K2NiAs2 (Cmcm): calculated and measured properties

### Volume
| source | value | notes |
|---|---|---|
| measured | 26.32 Å³/atom | diffraction |
| PET-OMat-S+D3(BJ) (machine-learned potential) | 25 Å³/atom | calculated |
| MACE-MPA-0 (machine-learned potential) | 27.67 Å³/atom | calculated |
| DFT-LDA | 24.17 Å³/atom | calculated |
| PET-OMat-S (machine-learned potential) | 27.23 Å³/atom | calculated |
| the learned potential PET-OMATPES, at its own relaxed structure and not DFT's | 26.44 Å³/atom | calculated |
| DFT (PBE) | 27.3 Å³/atom | calculated |
| PBE0 | 26.77 Å³/atom | calculated |
| DFT (PBEsol) | 25.74 Å³/atom | calculated |
| r²SCAN+rVV10 | 25.66 Å³/atom | calculated |
| r2SCAN meta-GGA | 26.35 Å³/atom | calculated |